Calculated properties

Al2TaNbO8 (#44) / DFT (r2SCAN) / volume 10.3 Å³/atom
BaRaCaSeO6 (#216) / PBEsol+D3(BJ) / volume 13.6 Å³/atom
beta-BaZrP2O8 / hybrid DFT (HSE06) / volume 15.2 Å³/atom
RbNaIn2Si2 (#99) / GAM / volume 29.1 Å³/atom
In3AlP3Sb (#25), +3% (100) biaxial strain / optB88-vdW / volume 28.8 Å³/atom
Nb3Ru4Mo (#123) / r2SCAN+SOC / volume 15.6 Å³/atom
Ba2PbSrO4 (#123) / hybrid DFT (HSE06) / volume 19.3 Å³/atom
rock-salt cadmium sulfide (#225) / MS-B86bl / volume 20.7 Å³/atom; vs experimental value: CdS (F-43m): volume = 24.81 Å³/atom (diffraction)
TiZn3 (#123) / vdW-DF3-opt2 / volume 14.3 Å³/atom; vs experimental value: TiZn3 (Pm-3m): volume = 15.20 Å³/atom (diffraction)
RbY2TlTe4 (#187) / DFT (r2SCAN) / volume 36.3 Å³/atom
Mg2LaAg (#216) / hybrid DFT (HSE06) / volume 24.7 Å³/atom
La3CuSnSe7 (#173), -3% axial strain in the [11-20] direction / PET-MAD-S 1.6+D3(BJ) (machine-learned potential) (remark: doubtful) / volume 25.7 Å³/atom